Compound, Symmetry, Theory, C33 [GPa], C44 [GPa], C66 [GPa], observed
alpha-Fe2O3, R-3c, AM05, 272, 69.8, 77.5, "C33 = 299.2 GPa (single crystal, 298 K, ultrasonic), C44 = 85 GPa (hematite, single crystal), C66 = 93.5 GPa (hematite, single crystal)"
perovskite KZnF3, Pm-3m, vdW-DF2, 115, 31.2, 31.2, C44 = 38.1 GPa
rutile (TiO₂), -, BEEF-vdW, 461, 115, 209, "C33 = 484 GPa (rutile, single crystal, 293 K), C44 = 123.9 GPa (rutile, single crystal), C66 = 194.77 GPa (rutile, single crystal, 298 K)"
rock-salt BaSe, -, r2SCAN+D3, 94.0, 16.2, 16.2, -